Simulation summary

| Compound | Symmetry | Case | Theory | Remark | Result | expt. |
|---|---|---|---|---|---|---|
| Rh(CH3)(CO)2* on Al/Rh-terminated RhAl(110) | - | - | rev-vdW-DF2 | this method missed its lab check | formation energy (reference phases: Rh(s), CH4(g), H2O(g), H2(g)) 3.15 eV | - |
| Pt(111) bearing 0.9 terrace F per nm² | - | etch step *Pt + *F → PtF(g) (the Pt is an adatom, and takes F from the terrace), lateral cell area of 1.07 nm² | RPBE//r2SCAN+rVV10 | not checked against measurements; another form of the site takes a further ligand with no barrier; its electronic state is in doubt; the open-shell product is less sure; the saddle may be that of another motion | overall energy barrier, desorption included (largest energy rise from any state to any later state) 3.81 eV | - |
| Ta5B6 | Cmmm, No. 65 | lattice constants a < c < b | r2SCAN | - | unit-cell parameter a 3.143 angstrom; unit-cell parameter b 22.651 angstrom; unit-cell edge length c 3.286 angstrom | a = 3.139, b = 22.602, c = 3.289 Å (diffraction, on the paper's own axes) |
| substitutional hydrogen on an oxygen site, H_O, in amorphous indium gallium zinc oxide (In:Ga:Zn = 2:3:1) | - | Ga–H–In bridge in charge state +1, Ga–H 1.62 Å, H–In 2.42 Å, min. H···O separation 2.85 Å | r2SCAN | a learned potential made the glass; this method's wavenumbers just missed their lab check | harmonic ν_max of H 1636 cm^-1; Bader charge on H -0.48 e | - |